r²SCAN gives CaMn₂O₅ [Pmmn] (uniaxially strained by +2% along [001]) a volume of 10 Å³ per atom. HSE06 gives AuNiSn [P6̄2m] a density of states within about 0.2 eV of the Fermi level of 0.429 states/eV per atom. PBEsol gives Zr8Zn4InGa3 [Immm] (-3% biaxial strain in the (010) plane) a volume of 18 Å³ per atom. TPSSh predicts that MnAt₂ [C2/m] has a magnetic moment of 0.0 μB per atom. HSE06 predicts that In₅GaAs₃Sb₃ [Pmm2] ((100)-plane biaxial strain: -0.75%) has a theoretical smallest direct gap of 0.230 eV. AM05 predicts that Ca2CN2H2 [P-3m1] (on the lattice of Sr2CN2H2) has an elastic constant C13 of 12.29 GPa, an elastic constant C33 of 60.46 GPa, an elastic constant C44 of 19.84 GPa, a Poisson's ratio (Hill average) of 0.181, a longitudinal speed of sound in a polycrystal of 5.361 km/s and a transverse speed of sound in a polycrystal of 3.345 km/s. MACE-MPA-0 (machine-learned potential) predicts that Au₄Cu₃Li [I4/mmm] has a lowest optical phonon at the zone centre (negative if imaginary) of 64.79 cm⁻¹. EAM (force field) gives Co₂NiCu₂ [C2/m] a shear modulus (Hill average) of 67.15 GPa, a Young's modulus (Hill average) of 175.0 GPa, a Poisson's ratio (Hill average) of 0.303, a longitudinal speed of sound in a polycrystal of 5.172 km/s, a transverse speed of sound in a polycrystal of 2.748 km/s and an elastic Debye temperature of 406.9 K. GAM gives Sr₃TiAl₂O₉ [P3̄m1] a formation energy of -2.3 eV per atom. PBEsol+SOC predicts that HfV [Pm3̄m] (up-up-down-down spin configuration) has a density of states within about 0.4 eV of the Fermi level of 1.312 states/eV per atom, a largest spin moment on one atom of 1.585 μB, a largest orbital moment on one atom, in size of 0.096 μB and an energy relative to the parallel start of -71.85 meV per V atom. PBEsol gives ScGe₂ [Cmcm] (+1.12% [100]/[001] shear strain) a theoretical band gap of 0.0 eV. Experimentally, unstrained ScGe2 (Cmcm) has a band gap of 0 eV (a metal, no gap). TASK predicts that PTlF₆ [R3̄] (remark: doubtful) has an electron effective mass of 0.81 electron masses.